Simulation summary

SevenNet-l3i5 (machine-learned potential) predicts that orthorhombic HfTi2NbSi8 (Amm2, orthorhombic) (+1.5% biaxial strain in the (001) plane) has an atomic volume of 15.3 Å^3/atom. DFT-r2SCAN predicts that ZrTi2 (P6/mmm) (+1.5% biaxial strain in the (0001) plane) has a DOS within ~0.2 eV of EF of 0.924 states/eV per atom, a mean magnitude of the group velocity on the Fermi surface of 2.310 10⁵ m/s, a strain energy Es of 5.382 meV atom⁻¹ and a direction-averaged in-plane stress σip (positive for tension) of 3.289 GPa. LAK predicts that cubic IrPt (Pm-3m, cubic) has a DOS within ~0.2 eV of EF of 1.367 states/eV per atom and a mean magnitude of the group velocity on the Fermi surface of 4.026 10⁵ m/s. PET-OMAD-S (machine-learned potential) predicts that CdHg3STe3 (Pmm2) (+0.75% uniaxial strain along [100]) has an atomic volume of 32.1 Å^3/atom. HSE03 predicts that trigonal ordered In0.25Ga0.75N (P3m1, trigonal) has a computed E_gap of 1.18 eV. In the lab, In0.25Ga0.75N (alloy, wurtzite, P63mc) shows a band gap of 2.71 eV (film, spectroscopic ellipsometry). DFT-PBEsol gives orthorhombic Mg3CdN2I2 (Cmm2, orthorhombic) (+2.4% uniaxial strain along [010], other dimensions held) a strain energy Es of 4.756 meV atom⁻¹ and a uniaxial stress σ (positive in tension) of 2.874 GPa. r2SCAN+SOC gives MgSnSiO5 (Amm2) (+2.4% uniaxial strain along [001]) a directionally averaged hole effective mass (harmonic mean) of 2.837 m0, a strain energy Es of 4.116 meV atom⁻¹ and a uniaxial stress σ (positive in tension) of 4.871 GPa. DFT-PBEsol gives hexagonal TaAl2 (P6_222, hexagonal) an atomic volume of 16.5 Å^3/atom.